DFT results

When half-Heusler PtLuSb is calculated with LDA, the formation energy is -1.19 eV per atom.
When Hf2Pd (space group I4/mmm) (-0.5% biaxial strain in the (001) plane) is calculated with r2SCAN, the volume per atom is 19.2 Å3/atom. Experiment gives unstrained Hf2Pd (I4/mmm) a volume of 19.48 Å³/atom (diffraction).